When Bi2 Ga1 Hf4 Zr2 [Amm2, no. 38] is calculated with PET-OMAD-S (machine-learned potential), the cell volume per atom is 21.7 A^3/atom.

We ran DFT (PBEsol) on CoPTe [P21/c] and found that its cell volume per atom is 16.6 A^3/atom.

We ran DFT (PBEsol) on Cr12 Pd1 Rh3 [Fm-3, no. 202] and found that its cell volume per atom is 12.0 A^3/atom.

When Fe1 Mn2 Ni2 Pd1 [P4mm, no. 99] is calculated with SevenNet-0 (machine-learned potential) (remark: doubtful: it relaxed to a cell whose proportions differ from the given one's by over 8%), the cell volume per atom is 12.7 A^3/atom.

When C2 N2 Ni1 S2 [C2/m, no. 12] is calculated with BEEF-vdW, the cell volume per atom is 17.3 A^3/atom. Experimentally, C2 N2 Ni1 S2 (C2/m) has a volume of 15.96 Å³/atom (2 K, diffraction).

We ran SevenNet-0 (machine-learned potential) on VCo2Ni3 [Cm] and found that its cell volume per atom is 10.9 A^3/atom.

We ran r2SCAN meta-GGA on Ga1 Pt2 Sc3 [Immm, no. 71] and found that its cell volume per atom is 18.8 A^3/atom.

When Mo3 Ta2 [R-3m, no. 166] is calculated with r2SCAN+SOC, the cell volume per atom is 16.5 A^3/atom.

When Al1 Ga2 In1 P3 Sb1 [Pm, no. 6] is calculated with HSE06 hybrid DFT, the cell volume per atom is 23.7 A^3/atom.

We ran HSE06 hybrid DFT on BaYAgSe3 [Cmcm] and found that its cell volume per atom is 27.2 A^3/atom. Measurements on it find a volume of 26.36 Å³/atom (diffraction).

We ran DFT (PBEsol) on Be2 Bi1 P3 Sn2 [P1, no. 1] (remark: doubtful: it relaxed to a cell whose proportions differ from the given one's by over 8%) and found that its cell volume per atom is 21.8 A^3/atom.

When C1 Ge1 Sn2 [C2/m, no. 12] is calculated with DFT (PBEsol), the cell volume per atom is 21.7 A^3/atom.

We ran PET-MAD-S 1.6 (machine-learned potential) on Os1 Sb1 Te1 [P21/c, no. 14] and found that its cell volume per atom is 22.6 A^3/atom.

When Ag1 Pt1 Sc1 [P4/nmm, no. 129] is calculated with r2SCAN meta-GGA, the cell volume per atom is 18.0 A^3/atom.

We ran DFT (PBEsol) on Se2 Te1 Zn3 [P63mc, no. 186] and found that its cell volume per atom is 24.2 A^3/atom.

We ran DFT (PBEsol) on Al2 Se1 Si1 [I-42d, no. 122] and found that its cell volume per atom is 23.3 A^3/atom.